NiPt₃Ge₂Si₂ (space group Pm, #6), biaxially strained by -3% in the (001) plane
functional: SevenNet-l3i5 (machine-learned potential)
atomic volume: 15.1 Å3/atom

Si7Ge4Sn3 (space group Cm)
functional: PBE
atomic volume: 24.3 Å3/atom

Zr₄C₃N (space group R3̄m, #166)
functional: MACE-MPA-0 (machine-learned potential)
atomic volume: 12.9 Å3/atom

TaK₃O₈ (space group I4̄2m, #121), biaxially strained by +0.75% in the (001) plane
functional: PBEsol
computed band gap: 3.28 eV

MoNbN₂ (space group Pmm2, #25), biaxially strained by -3.6% in the (001) plane
functional: PBE
electronic density of states near the Fermi level (within about 0.2 eV): 0.378 states/eV per atom
E_strain: 69.28 meV/atom
⟨σ∥⟩ (tension positive): -30.78 GPa

ZrNbC₂ (space group P4/mmm, #123), lattice parameters set to HfZrC₂ values
functional: PBEsol
electronic density of states near the Fermi level (within about 0.2 eV): 0.328 states/eV per atom

ordered GeS₁.₂₅Te₀.₂₅Se₀.₅ (space group Cm, #8)
functional: PBE
electronic density of states near the Fermi level (within about 0.4 eV): 0.302 states/eV per atom

VMoS₂Te₂ (space group P3m1, #156)
functional: PBE+D3(BJ)
lattice constant a: 3.329 Å
c: 12.75 Å
crystal density: 6.325 g/cc
mean distance to the closest neighbouring atom: 2.484 Å
shortest S nearest-neighbour distance: 2.331 Å
first-shell S bond distance (max.): 2.418 Å

CuSmYO₄ (space group I4mm, #107)
functional: MACE-MPA-0 (machine-learned potential)
Hill-averaged shear modulus GH: 56.48 GPa
isotropic Young's modulus in the Voigt–Reuss–Hill (VRH) scheme: 150.0 GPa
second-order elastic constant C11: 264.7 GPa
second-order elastic constant C12: 140.6 GPa
second-order elastic constant C13: 69.95 GPa
second-order elastic constant C33: 236.7 GPa

ZnTi₄SiC₂ (space group P6̄m2, #187)
functional: PET-OMat-S (machine-learned potential)
enthalpy of formation: -0.71 eV/atom

Sn3GeO8 (space group I-42m)
functional: rigid-ion Morse (force field)
atomic volume: 11.2 Å3/atom

cubic perovskite lead metastannate (space group Pm3̄m, #221)
functional: GLLB-SC
computed Eg^dir: 4.699 eV
lab value: PbSnO3 (Fd-3m): band gap = 2.8 eV (powder, UV-vis diffuse reflectance)

Al₂YLuO₆ (space group R32, #155), biaxially strained by -2% in the (0001) plane
functional: PBE
E_strain: 13.37 meV/atom
⟨σ∥⟩ (tension positive): -10.46 GPa

β-quartz silica, (101̄0) in-plane biaxial strain of +3%, no out-of-plane cell relaxation
functional: PBEsol
electron effective mass m*: 0.51 m₀
lab value: SiO2 (amorphous): electron mass = 0.5 m_e (film, tunnelling effective mass, thermally grown thin oxide, Fowler-Nordheim tunnelling)

InCuSSe (space group I2₁2₁2₁, #24), (001) in-plane biaxial strain of -4.5%, no out-of-plane cell relaxation
functional: PBE
computed band gap: 0.20 eV
lab value: unstrained InCuSSe (I-42d): band gap = 1.25 eV (powder, diffuse reflectance)

InAg₂ (space group Pmm2, #25)
functional: PBE+D3
atomic volume: 19.4 Å3/atom

ordered W₀.₇₅Mo₀.₂₅Ge₀.₂₅Si₁.₇₅ (space group Cm, #8), biaxially strained by +2.4% in the (001) plane
functional: SevenNet-l3i5 (machine-learned potential)
E_strain: 17.13 meV/atom
⟨σ∥⟩ (tension positive): 7.852 GPa

SrCaAsI (space group Pmm2)
functional: PBEsol
remark: doubtful
ε(0): 9.2

WSSe, sheet
functional: PBEsol
EA: 3.67 eV

PtRhCu₂ (space group P3m1, #156)
functional: MACE-MPA-0 (machine-learned potential)
remark: without LO-TO splitting
ω_max(Γ): 233 cm⁻¹

BaLaAuSi3 (space group Amm2)
functional: r2SCAN
electronic density of states near the Fermi level (within about 0.4 eV): 0.414 states/eV per atom

Mo₅B₂Si (space group I4/mcm, #140)
functional: SevenNet-l3i5 (machine-learned potential)
atomic volume: 12.8 Å3/atom
lab value: volume = 12.46 Å³/atom (diffraction)

Sb₂SeTe₂ (space group C2/m, #12)
functional: PET-OMAD-S+D3(BJ) (machine-learned potential)
Hill-averaged shear modulus GH: 15.43 GPa
isotropic Young's modulus in the Voigt–Reuss–Hill (VRH) scheme: 41.19 GPa
νH: 0.335

YLa₃O₆ (space group Cm, #8)
functional: PBE
computed band gap: 3.90 eV